Calculated properties

Within DFT-r2SCAN, a Ga-on-Al substitution (next to 3 Al and 5 Au) in Sr2Au5Al5 [Pmmm] (substituted fraction x = 1/10) is found to have a DOS near EF (about ±0.4 eV) of 0.355 states/eV per atom.
The (001) surface of CaPtP [P213] (9.3 Å film) was studied in TASK, where its E_vac − EF equals 3.60 eV.
Within PET-OMat-S (machine-learned potential), Sb4CuNiC2S4 [Cm] is found to have an average volume per atom of 19.0 Å³/atom.
Within DFT-PBEsol, Ti4CO5 [P-1] is found to have a DOS near EF (about ±0.4 eV) of 0.381 states/eV per atom.
Within r²SCAN+rVV10, a neutral Al vacancy (site 1 of 9) in Pt5NiAl9 [P3m1] (45-atom cell, from the pure elements) is found to have a defect formation energy of 2.47 eV.
Within DFT-PBEsol, a Bi-on-Zn substitution in Ti2ZnN MAX phase (substituted fraction x = 1/8) is found to have a DOS near EF (about ±0.4 eV) of 0.480 states/eV per atom.
A (001) thin film of WCr (ca. 12 Å thick, outermost tungsten exchanged for tantalum) was studied in DFT-r2SCAN, where its E_vac − EF equals 4.41 eV.
Within DFT-PBEsol, the (110) surface of VWFe2 [P4/mmm] (3.9 Å film) (remark: doubtful) is found to have a theoretical E_gap of 0.00 eV.
Within r²SCAN+rVV10, a Zn-on-Ni substitution (4-fold site) in AuNi5Te8 [I-4m2] (substituted fraction x = 1/10) is found to have an energy of substitution of -0.11 eV.
Within HLE16, the (0 1 0) face of Ag2SnSe3 [Cmc2_1] (11.0 Å thin film) is found to have an electron affinity (EA) of 5.82 eV.
A15 niobium-three-tin [Pm-3n] was studied in MS2, where its DOS near EF (about ±0.4 eV) equals 1.142 states/eV per atom.
Ti6N2O [P-31m] was studied in SevenNet-l3i5 (machine-learned potential), where its compression modulus equals 171 GPa.
Within DFT-r2SCAN, an As-on-Bi substitution in Na2InBiI6 [R3] (substituted fraction x = 1/4) is found to have an a-axis lattice constant of 8.021 angstrom, a lattice parameter c of 22.24 angstrom, a doped-site bond distance d_avg, averaged over the 6 nearest neighbours of 2.915 angstrom and a volume change per atom of -1.777 %.
Within PET-OMAD-S (machine-learned potential), a neutral Pt-on-Al antisite defect in PtPdAgAl [P4mm] (32-atom supercell, referenced to the pure elements) is found to have a defect formation energy of 2.16 eV.
When Ag3Sn (Pmmn) is measured, the volume is 18.49 Å³/atom (diffraction). ε-Ag3Sn [Pmmn] was studied in PET-MAD-S 1.6 (machine-learned potential), where its average volume per atom equals 18.9 Å³/atom.
Within DFT-HSE06, a Sn-on-Ga substitution in GaAl2BAs4 [R3m] (substituted fraction x = 1/4) is found to have a theoretical maximum bandgap in the neighbourhood of the Fermi energy of 0.879 eV and a theoretical highest occupied to lowest unoccupied eigenvalue gap of 0.000 eV.